{"compound": "AlAu₂Cu", "space_group": "I4̄m2", "method": "DFT-PBEsol", "volume [Å³ per atom]": 15}
{"compound": "NiZr₂", "space_group": "I4/mcm", "method": "DFT-PBE", "density of states within about 0.2 eV of the Fermi level [states/eV per atom]": 1.087}
{"compound": "rocksalt barium telluride", "space_group": "Fm3̄m", "system": "+1.5% strain applied along the [110] axis", "observed": "unstrained BaTe (Fm-3m): volume 42.62 Å³/atom (diffraction)", "method": "DFT (LDA)", "volume [Å³ per atom]": 41}
{"compound": "BPSe4", "space_group": "I-4", "method": "DFT (LDA)", "mean electron mass [electron masses]": 0.74}
{"compound": "Al₂CNTi₄", "space_group": "P3̄m1", "method": "DFT (LDA)", "volume [Å³ per atom]": 13}
{"compound": "AlIn₃P₄", "space_group": "P4̄3m", "method": "PET-OMAD-S (machine-learned potential)", "longitudinal speed of sound in a polycrystal [km/s]": 5.102, "transverse speed of sound in a polycrystal [km/s]": 2.732, "elastic Debye temperature [K]": 314.7}
{"compound": "wurtzite SiGe", "space_group": "P63mc", "system": "-2.4% biaxial strain in the (0001) plane", "observed": "Si0.5Ge0.5 (alloy, amorphous): optical gap 1.43 eV (film, hydrogenated a-Si,Ge:H, about 50 at.% Ge, magnetron sputtered, Tauc plot)", "method": "HSE06@PBE", "theoretical band gap [eV]": 0.8}
{"compound": "Al₂PSb", "space_group": "P4̄m2", "system": "+1.5% strain along the [001] axis, no transverse cell relaxation", "method": "DFT-PBEsol", "mean distance to the nearest neighbour [Å]": 2.482, "shortest distance from P to its first shell of neighbours [Å]": 2.435, "longest distance from P to its first shell of neighbours [Å]": 2.435}